DFT results

Calculations on rhombohedral LiHP2O6 (R32, #155) with HSE06@PBE yield a calculated bandgap energy of 5.18 eV.

With r2SCAN, we obtain for orthorhombic K2Sr8Si3S5 (Fmm2, #42) a calculated bandgap energy of 0.00 eV.

Calculations on orthorhombic HfSi3O8 (Fmm2, #42) (at 3 GPa) with HSE06@PBE yield a calculated bandgap energy of 6.55 eV.

Calculations on monoclinic Ga2AlN3 (Cm, #8) (-1.5% uniaxial strain along [100]) with PBEsol yield a calculated bandgap energy of 2.55 eV. In experiments on Ga2AlN3 (alloy, P63mc), the band gap is 4.09 eV (film, photoluminescence peak).

Calculations on orthorhombic ordered Ge0.5Si0.5O2 (Cmmm, #65) with HSE03 yield a calculated bandgap energy of 4.38 eV.

Calculations on trigonal HfSnS3Se (P3m1, #156) with PBE yield a calculated bandgap energy of 0.56 eV.

With PBE+U, we obtain for rhombohedral La2PbZrO6 (R-3, #148) a calculated bandgap energy of 2.61 eV.

With PBE, we obtain for ZrSi2O6 (C222) (-4.5% biaxial strain in the (100) plane) a calculated bandgap energy of 5.03 eV.

With LDA, we obtain for V2AlC MAX phase (P63/mmc, #194) (+2.4% uniaxial strain along [11-20], other dimensions held) a calculated bandgap energy of 0.00 eV. As measured, unstrained V2AlC (MAX phase, P63/mmc) has a band gap of 0 eV (a metal, no gap).

Calculations on rutile TiO2 (+3.6% biaxial strain in the (001) plane) with HSE03 yield a calculated bandgap energy of 3.09 eV. Experimentally, unstrained TiO2 (rutile, P42/mnm) has a band gap of 3.1 eV (bulk).

Calculations on orthorhombic NbReMo2Se8 (Imm2, #44) with optB88-vdW yield a calculated bandgap energy of 0.72 eV.

Calculations on Cd3HgZn2Se6 (P3m1) (+1.5% biaxial strain in the (0001) plane) with HSE06@PBE yield a calculated bandgap energy of 0.93 eV.

Calculations on hexagonal ordered Ba0.5Sr0.5ZrSe3 (P-6m2, #187) (on the lattice of BaSrZr2S6) with PBE yield a calculated bandgap energy of 0.00 eV.

With HSE06+SOC, we obtain for cubic AlP a calculated bandgap energy of 2.29 eV. When it is measured, the band gap is 2.5 eV (0 K).

Calculations on rhombohedral TlBiS2 (R-3m, #166) (at 1.5 GPa) with PBE yield a calculated bandgap energy of 0.32 eV. Experimentally, TlBiS2 (R-3m) at ambient pressure has a band gap of 0.4 eV.

Calculations on monoclinic H4SnN2F2 (C2/m, #12) (+0.75% shear strain between [001] and [010]) with HSE06@PBE yield a calculated bandgap energy of 4.58 eV.

Calculations on cubic RbNiF3 (Pm-3m, #221) with mBJ yield a calculated bandgap energy of 6.11 eV.

With PBE+D3, we obtain for trigonal ordered Cd0.5Zn0.5S (P3m1, #156) a calculated bandgap energy of 1.33 eV.

Calculations on hexagonal Zr5CuSn3 (P63/mcm, #193) with r2SCAN+rVV10 yield a calculated bandgap energy of 0.00 eV.

With TPSS, we obtain for hexagonal HfMo3S8 (P-6m2, #187) a calculated bandgap energy of 0.00 eV.

With PBE0@PBE, we obtain for tetragonal HfO2 (I4/m, #87) a calculated bandgap energy of 6.49 eV. In the lab, HfO2 (phase not stated) shows a band gap of 6.0 eV (gate dielectric).

Calculations on a 2D form of InSbSeTe2 with LDA yield a calculated bandgap energy of 0.50 eV.

Calculations on cubic KNbO3 (Pm-3m, #221) (+0.75% biaxial strain in the (001) plane) with GW (G₀W₀@PBEsol) yield a calculated bandgap energy of 2.53 eV.

With LDA, we obtain for trigonal Si2CGe (P3m1, #156) (+1.6% uniaxial strain along [11-20]) a calculated bandgap energy of 0.00 eV.

With r2SCAN, we obtain for rhombohedral LuSnPBr (R3m, #160) (+1.5% uniaxial strain along [0001], other dimensions held) a calculated bandgap energy of 0.00 eV.

Calculations on trigonal ordered Cd0.5Zn0.5S0.75Se0.25 (P3m1, #156) with WC yield a calculated bandgap energy of 1.05 eV.

Calculations on trigonal MgCd2S2Se (P3m1, #156) with r2SCAN+D3(BJ)-ATM yield a calculated bandgap energy of 1.69 eV.

With HSE06, we obtain for a 2D form of BiSbTe2Se a calculated bandgap energy of 1.17 eV.

With rSCAN, we obtain for tetragonal ordered Sn0.5Ge0.5S (P4/mmm, #123) a calculated bandgap energy of 0.00 eV.

Calculations on tetragonal MnSe (I-4m2, #119) (-3.6% biaxial strain in the (110) plane, other dimensions held) with PBE yield a calculated bandgap energy of 1.01 eV. Experimentally, unstrained MnSe (NaCl type, Fm-3m) has a band gap of 2.5 eV.

Calculations on hexagonal SbB3N4 (P-6m2, #187) with r2SCAN+rVV10 yield a calculated bandgap energy of 0.00 eV.

Calculations on cubic ordered LiBr0.75Cl0.25 (Pm-3m, #221) (+2.25% shear strain between [001] and [110]) with PBE yield a calculated bandgap energy of 5.12 eV.